Relaxed structures from a DFT study of interstitial Ta in HfSiO4 (I41/amd)

They can include metastable forms and reference structures, such as a clean host or a free molecule. Learned potentials proposed many of the starting structures, and made any amorphous part.

A periodic cell (Hf42O168Si42Ta, charge -1), relaxed in r2SCAN:
253
Lattice="-13.1625 0 5.9708 -6.5812 -13.1625 0 3.2906 3.2906 14.927" pbc="T T T"
O -4.507 -8.223 0.335
Si -3.291 -4.898 0.728
O -6.558 -12.727 1.164
O -6.588 -10.29 1.162
O -9.908 -12.746 1.812
O -3.347 -6.123 1.795
O -3.256 -3.682 1.808
Si -6.587 -11.509 2.236
Si -6.607 -4.93 2.256
Hf -3.266 -1.634 2.269
O -5.371 -8.219 2.645
O -5.337 -1.672 2.594
O -7.808 -8.222 2.654
O -1.203 -1.653 2.689
O -11.947 -11.504 3.333
O -7.811 -11.524 3.307
O -5.363 -4.897 3.303
O -7.795 -4.961 3.363
Hf -9.882 -11.506 3.743
Si -6.586 -8.219 3.725
Hf -9.86 -4.925 3.745
Hf -3.295 -4.928 3.727
Si -6.528 -1.662 3.715
O -9.874 -9.442 4.15
O -3.289 -6.993 4.133
O -3.283 -2.853 4.146
O -3.284 -0.43 4.144
O -9.873 -7.01 4.156
O -9.864 -2.876 4.185
O -13.172 -9.444 4.81
O -6.591 -9.438 4.797
O -13.146 -7.014 4.816
O -6.568 -7.006 4.809
O -6.514 -2.865 4.82
O -6.52 -0.438 4.796
O 0.008 -0.43 4.812
Hf -13.163 -11.525 5.22
Hf -6.587 -11.515 5.214
Si -9.872 -8.225 5.231
Hf -13.143 -4.937 5.223
Hf -6.576 -4.93 5.236
Si -9.84 -1.647 5.234
Si -3.277 -1.641 5.233
O -17.672 -11.5 5.647
O -15.233 -11.512 5.642
O -11.084 -11.517 5.649
O -8.658 -11.517 5.637
O -11.083 -4.945 5.646
O -4.5 -4.931 5.633
O -2.077 -4.928 5.633
O -8.646 -4.942 5.661
O -15.239 -8.211 6.304
O -11.087 -8.234 6.312
O -8.652 -8.223 6.303
O -4.505 -8.222 6.292
O -11.05 -1.641 6.324
O -8.621 -1.645 6.305
O -4.486 -1.638 6.313
O -2.06 -1.647 6.303
Si -16.45 -11.511 6.719
Si -9.866 -11.517 6.734
Hf -13.161 -8.23 6.718
Hf -6.578 -8.219 6.705
Si -9.869 -4.944 6.728
Si -3.288 -4.929 6.719
Hf -13.094 -1.636 6.743
Hf -6.555 -1.645 6.705
O -13.169 -10.301 7.119
O -6.568 -10.29 7.1
O -13.154 -6.152 7.13
O -6.57 -6.146 7.131
O -13.159 -3.716 7.134
O -6.576 -3.718 7.133
O -6.582 0.426 7.114
O 0.009 0.427 7.111
O -16.457 -10.29 7.793
O -9.857 -10.296 7.801
O -9.879 -6.16 7.808
O -3.291 -6.146 7.794
O -9.873 -3.722 7.798
O -3.289 -3.713 7.802
O -9.873 0.432 7.795
O -3.271 0.423 7.803
Si -13.15 -11.52 8.199
Si -6.556 -11.509 8.174
Hf -16.461 -8.213 8.199
Hf -9.871 -8.242 8.22
Hf -3.283 -8.223 8.205
Si -13.165 -4.938 8.21
Si -6.58 -4.932 8.215
Hf -9.848 -1.647 8.212
Hf -3.286 -1.636 8.224
O -14.385 -8.215 8.615
O -11.95 -8.239 8.63
O -7.793 -8.206 8.608
O -5.359 -8.205 8.609
O -7.791 -1.651 8.609
O -5.36 -1.663 8.614
O -11.932 -1.647 8.631
O -1.216 -1.636 8.631
O -1.187 1.663 9.244
O 1.259 1.664 9.236
O -18.538 -11.507 9.289
O -14.385 -11.52 9.262
O -11.928 -11.52 9.252
O -14.39 -4.941 9.28
O -11.951 -4.94 9.292
O -7.803 -4.936 9.285
O -5.364 -4.924 9.294
Hf -16.463 -11.502 9.695
Si -13.173 -8.228 9.704
Si -6.577 -8.192 9.685
Hf -9.877 -4.953 9.707
Hf -3.291 -4.923 9.712
Si -13.144 -1.655 9.719
Si -6.578 -1.656 9.689
Si 0.014 -1.647 9.689
Hf -3.261 1.639 9.767
O -9.847 -9.457 10.126
O -16.471 -9.418 10.09
O -9.873 -7.03 10.125
O -3.29 -6.996 10.113
O -9.883 -2.871 10.1
O -3.288 -2.851 10.146
O -9.87 -0.432 10.112
O -3.32 -0.436 10.111
O -6.586 -0.436 10.749
O -13.196 -9.443 10.781
O -6.566 -9.41 10.752
O -13.167 -7.012 10.779
O -6.589 -6.986 10.775
O -13.15 -2.874 10.789
O -6.606 -2.866 10.768
O 0.087 -0.434 10.765
Hf 0.106 1.692 11.092
Si -16.451 -8.215 11.184
Si -9.874 -8.249 11.209
Si -3.289 -8.212 11.195
Hf -13.163 -4.956 11.204
Hf -6.589 -4.915 11.206
Si -9.896 -1.659 11.179
Si -3.328 -1.621 11.222
Hf -6.647 1.635 11.186
O -15.307 -11.445 11.54
O -4.567 1.665 11.522
O -17.698 -11.508 11.606
O -11.093 -4.952 11.606
O -8.669 -4.957 11.603
O -4.51 -4.92 11.619
O -2.076 -4.932 11.61
O -1.85 1.517 11.586
O -2.04 -1.613 12.242
O -8.656 -8.259 12.283
O -15.238 -8.224 12.267
O -11.1 -8.228 12.274
O -4.513 -8.205 12.266
O -11.112 -1.655 12.252
O -8.695 -1.7 12.264
O -4.561 -1.683 12.28
Hf 0.106 -1.662 12.63
Si -16.467 -11.512 12.675
Hf -13.158 -8.279 12.706
Hf -6.582 -8.195 12.674
Si -9.881 -4.966 12.693
Si -3.288 -4.92 12.695
Hf -13.164 -1.654 12.684
Hf -6.655 -1.603 12.679
Si -3.826 1.333 12.943
O -6.951 0.433 12.998
O -13.106 -10.348 13.1
O -6.409 -10.237 13.065
O -13.167 -6.167 13.102
O -6.577 -6.142 13.108
O -13.171 -3.732 13.101
O -6.635 -3.721 13.084
O 0.452 0.476 13.115
Ta -1.771 0.321 13.304
O -9.889 0.419 13.733
O -16.427 -10.3 13.761
O -10.084 -10.346 13.758
O -9.879 -6.181 13.769
O -3.302 -6.136 13.777
O -9.89 -3.742 13.764
O -3.259 -3.711 13.778
O -4.907 0.706 14.031
Si 0.261 1.745 14.147
Hf -9.89 -8.304 14.183
Hf -3.297 -8.209 14.177
Si -13.167 -4.95 14.179
Si -6.594 -4.917 14.18
Hf -9.896 -1.655 14.161
Hf -3.487 -1.641 14.247
Si -6.43 1.562 14.203
O -14.381 -8.227 14.586
O -11.957 -8.225 14.631
O -7.794 -8.242 14.574
O -5.361 -8.208 14.609
O -5.504 -1.761 14.587
O -11.952 -1.662 14.566
O -7.88 -1.647 14.623
O -1.237 -1.481 14.572
O -1.158 1.55 14.986
O -7.746 1.533 15.25
O -14.386 -4.929 15.259
O -11.95 -4.937 15.258
O -7.804 -4.939 15.266
O -5.376 -4.913 15.26
O 1.302 1.764 15.351
O -5.505 2.181 15.538
Hf -9.781 1.642 15.65
Hf -3.461 1.649 15.619
Si -13.187 -8.216 15.696
Si -6.594 -8.225 15.669
Hf -9.882 -4.956 15.665
Hf -3.297 -4.925 15.669
Si -6.667 -1.653 15.701
O -16.418 -9.425 16.079
O -9.798 -9.441 16.086
O -9.875 -7.01 16.097
O -9.867 -2.874 16.079
O -3.304 -2.87 16.124
O -9.881 -0.434 16.077
O -3.441 -0.438 16.1
O -13.162 -6.967 16.744
O -13.128 -2.869 16.731
O -6.595 -7.016 16.757
O -6.632 -2.863 16.784
O -6.549 -0.421 16.755
O -13.337 -9.34 16.864
Si -9.831 -1.653 17.148
Si -9.864 -8.231 17.165
Hf -13.163 -4.934 17.162
Hf -6.592 -4.933 17.17
Hf -6.575 1.711 17.195
O -10.994 1.692 17.522
O -11.092 -4.928 17.584
O -8.657 -4.944 17.583
O -8.614 1.643 17.584
O -4.508 1.598 17.657
O -11.092 -8.248 18.237
O -8.623 -1.63 18.237
O -15.266 -8.171 18.281
O -11.017 -1.681 18.252
Hf -13.181 -8.205 18.67
Si -9.874 -4.937 18.659
Si -9.83 1.654 18.653
O -13.161 -6.138 19.075
O -13.174 -3.711 19.073
O -6.574 2.877 19.11
O -9.843 0.44 19.744
O -9.844 2.869 19.739
Si -13.165 -4.923 20.151
O -11.935 -1.681 20.568

A periodic cell (Hf42O168Si42Ta, charge -3), relaxed in r2SCAN with forces of up to 0.13 eV/Å left:
253
Lattice="-13.1625 0 5.9708 -6.5812 -13.1625 0 3.2906 3.2906 14.927" pbc="T T T"
O -4.496 -8.26 0.341
Si -3.289 -4.95 0.746
O -6.572 -10.397 1.138
O -6.885 -12.869 1.596
O -3.276 -6.183 1.81
O -3.304 -3.743 1.83
O -10.082 -12.767 1.855
Si -7.687 -11.454 1.86
Si -6.572 -4.952 2.231
Hf -3.289 -1.623 2.224
O -7.788 -8.295 2.641
O -5.354 -8.258 2.641
O -5.366 -1.682 2.628
O -1.286 -1.79 2.729
O -11.987 -11.517 3.347
O -5.352 -4.956 3.302
O -7.788 -4.94 3.305
O -7.879 -11.337 3.471
Si -6.57 -8.247 3.728
Hf -9.863 -4.941 3.707
Hf -3.278 -4.913 3.721
Si -6.567 -1.659 3.719
Hf -9.942 -11.507 3.774
O -9.832 -7 4.137
O -3.266 -6.985 4.139
O -9.814 -2.884 4.064
O -9.906 -9.422 4.175
O -3.32 -2.873 4.167
O -3.289 -0.426 4.17
O -13.116 -9.42 4.78
O -13.173 -6.989 4.825
O -6.574 -7.002 4.778
O -6.537 -2.881 4.784
O -0.018 -0.452 4.796
O -6.557 -0.431 4.781
O -6.545 -9.414 4.853
Hf -13.073 -11.508 5.188
Hf -6.57 -11.514 5.167
Si -9.849 -8.197 5.233
Hf -13.152 -4.905 5.248
Hf -6.572 -4.931 5.218
Si -9.808 -1.713 5.193
Si -3.284 -1.651 5.232
O -17.654 -11.432 5.503
O -15.14 -11.387 5.498
O -11.028 -11.511 5.615
O -11.066 -4.946 5.625
O -8.641 -4.927 5.632
O -4.498 -4.937 5.63
O -2.064 -4.921 5.637
O -8.623 -11.523 5.702
O -11.022 -1.911 6.236
O -8.573 -1.755 6.23
O -15.224 -8.295 6.318
O -8.631 -8.217 6.304
O -4.484 -8.191 6.311
O -11.053 -8.147 6.316
O -4.487 -1.671 6.32
O -2.07 -1.641 6.318
Si -9.85 -11.506 6.741
Hf -13.109 -8.234 6.714
Hf -6.566 -8.236 6.719
Si -9.857 -4.925 6.715
Si -3.283 -4.919 6.707
Hf -6.561 -1.623 6.72
Hf -13.053 -1.566 6.787
Si -15.339 -11.461 7.111
O -12.842 -10.22 7.108
O -13.156 -6.153 7.149
O -6.57 -6.155 7.119
O -13.144 -3.73 7.108
O -6.554 -3.727 7.121
O -6.352 0.396 7.1
O 0.013 0.416 7.145
O -6.569 -10.289 7.153
Ta -18.117 -11.945 7.438
O -9.593 0.314 7.465
O -16.453 -10.402 7.824
O -9.878 -10.28 7.805
O -9.848 -6.146 7.794
O -3.274 -6.135 7.778
O -9.854 -3.735 7.819
O -3.278 -3.711 7.796
O -3.314 0.436 7.81
Si -13.33 -11.478 8.141
Hf -9.95 -1.606 8.143
Hf -16.437 -8.245 8.216
Hf -9.858 -8.207 8.221
Hf -3.262 -8.211 8.196
Si -13.149 -4.921 8.21
Si -6.567 -4.937 8.199
Hf -3.298 -1.63 8.212
Si -0.012 1.642 8.211
O -14.359 -8.283 8.63
O -7.785 -8.217 8.614
O -5.345 -8.216 8.623
O -5.35 -1.686 8.648
O -7.793 -1.595 8.6
O -1.217 -1.646 8.636
O -11.918 -8.166 8.654
O -11.984 -1.881 8.696
O -12.013 -11.502 9.273
O -14.37 -4.925 9.29
O -11.944 -4.935 9.306
O -7.781 -4.938 9.281
O -5.349 -4.936 9.276
O -1.237 1.637 9.282
O 1.208 1.643 9.303
O -18.505 -11.473 9.419
O -14.357 -11.53 9.512
Hf -9.951 -11.503 9.687
Si -13.143 -8.226 9.716
Si -6.57 -8.222 9.695
Hf -9.86 -4.908 9.691
Hf -3.279 -4.913 9.681
Si -13.212 -1.709 9.73
Si -6.595 -1.642 9.693
Si 0.002 -1.648 9.71
Hf -16.528 -11.477 9.879
O -16.445 -9.398 10.139
O -9.866 -9.427 10.122
O -9.839 -6.993 10.122
O -3.266 -6.981 10.054
O -9.848 -2.866 10.134
O -3.272 -2.849 10.116
O -9.915 -0.421 10.079
O -3.3 -0.418 10.116
O -13.126 -9.419 10.819
O -6.596 -9.449 10.755
O -13.177 -7.001 10.785
O -6.585 -6.996 10.756
O -6.608 -2.868 10.771
O -6.553 -0.455 10.808
O 0.008 -0.433 10.788
O -13.193 -2.88 10.86
Si -3.281 -8.204 11.115
Si -16.43 -8.181 11.208
Si -9.859 -8.21 11.201
Hf -13.152 -4.94 11.209
Hf -6.579 -4.938 11.185
Si -9.878 -1.63 11.175
Si -3.283 -1.631 11.192
Hf -6.574 1.641 11.195
Hf -0.012 1.651 11.189
O -11.082 -4.939 11.616
O -8.646 -4.919 11.606
O -4.497 -4.911 11.587
O -2.067 -4.903 11.594
O -2.069 1.636 11.604
O -4.493 1.657 11.601
O 2.087 1.688 11.617
O -17.669 -11.505 11.714
O -15.219 -11.538 11.738
O -4.516 -8.223 12.133
O -15.217 -8.208 12.286
O -11.072 -8.199 12.278
O -8.647 -8.222 12.285
O -11.085 -1.623 12.273
O -8.664 -1.604 12.267
O -4.498 -1.65 12.271
O -2.067 -1.63 12.272
Hf -13.121 -8.232 12.707
Hf -6.564 -8.236 12.69
Si -9.86 -4.93 12.685
Si -3.285 -4.889 12.667
Hf -13.162 -1.636 12.698
Hf -6.582 -1.64 12.671
Hf 0.014 -1.644 12.694
Si -3.278 1.654 12.681
Si -9.864 1.644 12.772
O -13.14 -10.295 13.127
O -6.6 -10.33 13.066
O -13.147 -6.149 13.106
O -6.59 -6.126 13.068
O -13.146 -3.716 13.128
O -6.55 -3.707 13.096
O -6.553 0.415 13.126
O 0.038 0.415 13.109
O -3.277 -6.094 13.748
O -16.454 -10.286 13.811
O -9.853 -10.296 13.764
O -9.845 -6.139 13.77
O -9.877 -3.707 13.756
O -3.286 -3.69 13.762
O -9.89 0.427 13.837
O -3.299 0.431 13.756
Hf -3.182 -8.179 14.007
Hf -9.766 -8.219 14.199
Si -13.147 -4.938 14.189
Si -6.578 -4.932 14.168
Hf -9.874 -1.642 14.185
Hf -3.29 -1.632 14.175
Si -6.571 1.642 14.189
Si 0.027 1.647 14.182
O -5.365 -8.254 14.375
O -14.344 -8.22 14.59
O -11.9 -8.223 14.604
O -7.711 -8.211 14.612
O -11.942 -1.65 14.605
O -7.8 -1.657 14.582
O -5.358 -1.659 14.585
O -1.216 -1.656 14.594
O -7.802 -4.871 15.231
O -1.219 1.597 15.229
O -5.363 -4.987 15.256
O -14.368 -4.933 15.259
O -11.93 -4.937 15.264
O -7.796 1.637 15.262
O -5.351 1.642 15.263
O 1.222 1.7 15.28
Si -13.125 -8.228 15.678
Si -6.394 -8.19 15.742
Hf -3.284 -4.955 15.664
Hf -9.859 -4.927 15.669
Si -6.58 -1.653 15.656
Hf -3.27 1.647 15.668
Hf -9.876 1.652 15.708
O -16.416 -9.43 16.04
O -9.83 -9.442 16.074
O -9.838 -6.995 16.085
O -3.289 -2.889 16.089
O -9.879 -2.85 16.077
O -9.867 -0.424 16.114
O -3.289 -0.45 16.072
O -13.152 -9.455 16.741
O -13.147 -6.996 16.734
O -6.568 -2.863 16.739
O -6.585 -0.43 16.718
O -6.891 -6.93 16.773
O -13.158 -2.864 16.761
Si -9.873 -8.223 17.147
Hf -6.611 -4.955 17.172
Hf -13.152 -4.947 17.168
Si -9.868 -1.648 17.176
Hf -6.57 1.653 17.156
O -11.086 -4.917 17.578
O -8.668 -4.849 17.57
O -4.493 1.644 17.565
O -8.651 1.665 17.59
O -15.214 -8.191 18.135
O -11.104 -8.231 18.177
O -11.086 -1.66 18.249
O -8.644 -1.657 18.242
Hf -13.154 -8.222 18.716
Si -9.872 -4.897 18.657
Si -9.864 1.659 18.685
O -13.156 -6.122 19.03
O -13.152 -3.713 19.104
O -6.563 2.837 19.088
O -9.888 0.417 19.715
O -9.823 2.871 19.775
Si -13.148 -4.956 20.157
O -11.945 -1.651 20.568

A periodic cell (Hf42O168Si42Ta, charge +5), relaxed in r2SCAN with forces of up to 0.10 eV/Å left:
253
Lattice="-13.1625 0 5.9708 -6.5812 -13.1625 0 3.2906 3.2906 14.927" pbc="T T T"
O -4.544 -8.218 0.396
Si -3.304 -5.049 0.721
O -6.514 -10.259 1.008
O -6.731 -12.886 1.222
O -9.591 -12.651 1.823
O -3.314 -6.226 1.838
O -3.317 -3.824 1.811
Si -6.579 -4.917 2.233
Hf -3.443 -1.891 2.16
Si -6.16 -10.359 2.545
O -7.881 -8.208 2.666
O -1.171 -1.772 2.653
O -5.367 -1.607 2.654
Ta -1.243 0.244 2.659
O -5.565 -8.753 2.758
O -7.645 -11.081 3.216
O -11.99 -11.54 3.302
O -7.795 -4.907 3.309
O -5.356 -4.901 3.307
Hf -9.874 -4.885 3.719
Si -6.607 -1.617 3.721
Hf -10.106 -11.271 3.845
Si -6.763 -8.173 3.822
Hf -3.305 -4.994 3.759
O -3.012 -0.362 4.024
O -3.38 -7.067 4.116
O -9.891 -6.945 4.135
O -9.85 -2.841 4.129
O -3.281 -2.824 4.101
O -9.925 -9.339 4.179
O -0.138 -0.263 4.312
O -13.16 -9.469 4.804
O -13.182 -7.044 4.817
O -6.54 -6.944 4.782
O -6.564 -2.827 4.797
O -6.59 -0.398 4.79
O -6.708 -9.401 4.899
Hf -13.162 -5.004 5.195
Hf -6.592 -4.875 5.218
Si -9.822 -1.628 5.203
Si -3.193 -1.594 5.175
Hf -13.259 -11.517 5.253
Si -9.889 -8.109 5.258
Hf -6.506 -11.421 5.368
O -15.286 -11.524 5.648
O -8.664 -11.478 5.565
O -2.083 -4.951 5.615
O -11.098 -4.922 5.637
O -8.658 -4.916 5.628
O -4.505 -4.926 5.614
O -17.728 -11.592 5.653
O -11.104 -11.479 5.65
O -4.442 -1.533 6.21
O -15.263 -8.27 6.318
O -4.54 -8.263 6.298
O -11.1 -8.182 6.32
O -8.651 -8.145 6.301
O -11.051 -1.646 6.269
O -8.617 -1.628 6.293
O -1.984 -1.613 6.256
Hf -13.06 -1.819 6.568
Si -16.504 -11.558 6.722
Si -9.841 -11.495 6.715
Hf -13.162 -8.248 6.709
Si -9.874 -4.928 6.711
Si -3.296 -4.928 6.707
Hf -6.539 -1.626 6.692
Hf -6.586 -8.17 6.794
O -13.179 -10.308 7.124
O -13.177 -6.197 7.134
O -6.589 -6.124 7.114
O -13.184 -3.781 7.098
O -6.568 -3.693 7.109
O -6.577 0.435 7.113
O -0.004 0.409 7.057
O -6.567 -10.322 7.164
O -16.521 -10.326 7.791
O -9.833 -10.277 7.778
O -9.884 -6.141 7.798
O -3.312 -6.143 7.781
O -9.859 -3.713 7.789
O -3.284 -3.688 7.756
O -9.885 0.407 7.816
O -3.246 0.441 7.765
Si -13.132 -11.521 8.204
Hf -16.368 -8.282 8.22
Hf -9.88 -8.205 8.229
Hf -3.288 -8.223 8.205
Si -13.176 -4.985 8.207
Si -6.59 -4.908 8.196
Hf -9.794 -1.67 8.201
Hf -3.281 -1.626 8.201
Si 0.01 1.589 8.22
O -14.376 -8.256 8.623
O -11.95 -8.254 8.619
O -7.796 -8.223 8.623
O -5.374 -8.219 8.623
O -11.895 -1.795 8.561
O -1.202 -1.663 8.643
O -7.763 -1.638 8.608
O -5.339 -1.631 8.578
O -14.349 -11.523 9.28
O -11.914 -11.518 9.269
O -14.397 -4.935 9.282
O -11.968 -4.927 9.29
O -7.806 -4.922 9.275
O -5.374 -4.922 9.265
O -1.206 1.597 9.283
O 1.227 1.586 9.28
O -18.442 -11.364 9.362
Hf -16.354 -11.557 9.731
Hf -9.854 -11.506 9.702
Si -13.151 -8.259 9.704
Si -6.585 -8.232 9.712
Hf -9.874 -4.939 9.698
Hf -3.31 -4.924 9.673
Si -13.015 -1.813 9.686
Si 0.005 -1.664 9.745
Si -6.544 -1.642 9.683
O -16.418 -9.474 10.118
O -9.861 -9.439 10.113
O -9.881 -7.011 10.114
O -3.308 -7.003 10.1
O -9.872 -2.866 10.118
O -3.294 -2.846 10.089
O -9.894 -0.444 10.112
O -3.28 -0.418 10.09
O -13.165 -9.465 10.783
O -6.586 -9.455 10.78
O -13.175 -7.03 10.765
O -6.592 -7.016 10.785
O -6.565 -2.855 10.761
O -6.557 -0.428 10.762
O 0.006 -0.442 10.803
O -13.108 -2.837 10.873
Si -16.476 -8.261 11.203
Si -9.879 -8.226 11.198
Si -3.314 -8.222 11.167
Hf -13.159 -5.005 11.205
Hf -6.606 -4.928 11.168
Si -9.882 -1.655 11.203
Si -3.288 -1.633 11.174
Hf -6.543 1.632 11.199
Hf 0.007 1.63 11.196
O -17.65 -11.54 11.647
O -15.215 -11.547 11.607
O -11.107 -4.945 11.603
O -8.674 -4.934 11.597
O -4.539 -4.913 11.566
O -2.097 -4.906 11.577
O 2.071 1.649 11.597
O -4.488 1.654 11.597
O -2.055 1.66 11.608
O -11.137 -1.599 12.246
O -15.254 -8.217 12.267
O -11.098 -8.23 12.274
O -8.665 -8.227 12.285
O -4.521 -8.231 12.265
O -8.672 -1.65 12.279
O -4.502 -1.624 12.259
O -2.079 -1.629 12.267
Si -3.322 -4.908 12.621
Hf -13.174 -8.257 12.686
Hf -6.603 -8.221 12.658
Si -9.887 -4.934 12.68
Hf -0.003 -1.669 12.693
Hf -6.58 -1.646 12.663
Si -9.83 1.631 12.709
Si -3.276 1.667 12.676
Hf -13.139 -1.759 12.833
O -13.164 -10.314 13.092
O -6.553 -10.29 13.125
O -13.174 -6.185 13.086
O -6.623 -6.157 13.099
O -13.177 -3.771 13.127
O -6.602 -3.714 13.075
O -6.572 0.42 13.088
O 0.012 0.42 13.114
O -3.322 -6.122 13.7
O -3.327 -3.7 13.729
O -16.436 -10.304 13.765
O -9.87 -10.292 13.771
O -9.881 -6.146 13.767
O -9.909 -3.712 13.754
O -9.85 0.416 13.779
O -3.285 0.45 13.757
Hf -3.293 -8.201 14.098
Hf -3.296 -1.598 14.143
Hf -9.902 -8.213 14.172
Si -13.183 -4.998 14.196
Si -6.634 -4.923 14.151
Hf -9.843 -1.648 14.197
Si -6.593 1.633 14.168
Si 0.018 1.642 14.176
O -7.803 -8.258 14.628
O -14.389 -8.23 14.581
O -11.958 -8.23 14.592
O -5.339 -8.129 14.601
O -11.945 -1.671 14.621
O -1.232 -1.691 14.587
O -7.788 -1.637 14.579
O -5.348 -1.643 14.585
O -5.414 -4.931 15.239
O -5.374 1.645 15.245
O -14.401 -4.967 15.257
O -11.969 -4.969 15.268
O -7.832 -4.908 15.253
O -7.8 1.639 15.251
O -1.215 1.639 15.264
O 1.208 1.606 15.306
Hf -3.368 -4.847 15.503
Si -6.572 -8.09 15.632
Hf -3.348 1.66 15.64
Si -13.18 -8.227 15.667
Hf -9.916 -4.932 15.663
Si -6.572 -1.612 15.653
Hf -9.861 1.64 15.664
O -16.469 -9.442 16.071
O -9.898 -9.445 16.089
O -9.893 -7.007 16.086
O -9.874 -2.868 16.081
O -3.264 -2.892 16.129
O -9.868 -0.436 16.092
O -3.277 -0.424 16.065
O -13.179 -9.441 16.746
O -6.581 -2.828 16.734
O -6.582 -0.407 16.74
O -13.188 -7.019 16.758
O -6.666 -6.968 16.791
O -13.168 -2.883 16.778
Hf -6.667 -4.833 17.139
Hf -6.591 1.658 17.147
Si -9.94 -8.223 17.15
Hf -13.191 -4.954 17.177
Si -9.874 -1.655 17.164
O -11.123 -4.956 17.587
O -8.687 -4.932 17.58
O -8.652 1.66 17.567
O -4.508 1.651 17.555
O -15.268 -8.224 18.237
O -8.657 -1.665 18.245
O -11.125 -8.213 18.255
O -11.088 -1.671 18.251
Hf -13.195 -8.23 18.64
Si -9.872 1.653 18.625
Si -9.908 -4.959 18.654
O -13.236 -6.175 19.101
O -13.197 -3.742 19.096
O -6.561 2.876 19.056
O -9.859 0.406 19.693
O -9.88 2.843 19.744
Si -13.21 -4.956 20.177
O -11.949 -1.701 20.567
